Simulation summary

GGA-PBEsol predicts that ordered In₀.₅Ga₀.₅P₀.₅Sb₀.₂₅As₀.₂₅ (space group Cm) has an E_f of -0.19 eV atom⁻¹.

In the lab, RuTi (Pm-3m) shows a formation enthalpy of -154 kJ/mol (by calorimetry). GGA-PBE gives B2 RuTi (space group Pm-3m) an E_f of -0.75 eV atom⁻¹.

PET-MAD-S 1.6 (machine-learned potential) predicts that TaTiGeSi3 (space group C2) has an E_f of -0.45 eV atom⁻¹.

GGA-PBEsol gives NbOsO4 (space group Cmmm) (remark: doubtful: it includes the strain energy of another functional's geometry) an E_f of -1.80 eV atom⁻¹.

In experiments on SrHfO3 (Pnma), the formation enthalpy is -426.26 kcal/mol (298 K). GGA-PBE gives SrHfO3 (space group Pnma) (remark: doubtful: it includes the strain energy of another functional's geometry) an E_f of -3.47 eV atom⁻¹.

PET-OMat-S (machine-learned potential) predicts that potassium dichloroargentate(I) (space group P4/mmm) has an E_f of -1.27 eV atom⁻¹.

PET-MAD-S 1.6 (machine-learned potential) gives AsNbSe₄ (space group Cmmm) an E_f of -0.29 eV atom⁻¹.

MACE-MPA-0 (machine-learned potential) gives Zr2N2O (space group Cc) an E_f of -2.08 eV atom⁻¹.

PET-OMAD-S (machine-learned potential) predicts that ordered In₀.₅Ga₀.₅Se (space group I4/mcm) has an E_f of -0.47 eV atom⁻¹.

PBE+D3(BJ) predicts that Au2Ga2SSe3 (space group P3m1) has an E_f of -0.09 eV atom⁻¹.

GGA-PBEsol predicts that ordered SrZr₀.₅Hf₀.₅O₃ (space group P4mm) has an E_f of -3.42 eV atom⁻¹.

PET-MAD-S 1.6 (machine-learned potential) gives Ga₃PAs₂ (space group Cmc2₁) an E_f of -0.45 eV atom⁻¹.

RPBE gives CuZn₂O₃ (space group Cm) (remark: doubtful) an E_f of -0.97 eV atom⁻¹.

GGA-PBE gives PtCu₂Co₂ (space group R3m) an E_f of 0.10 eV atom⁻¹.

optB88-vdW predicts that Heusler TaRu₂Al has an E_f of -0.73 eV atom⁻¹.

GGA-PBEsol gives CdN₂ (space group Pna2₁) an E_f of 0.66 eV atom⁻¹.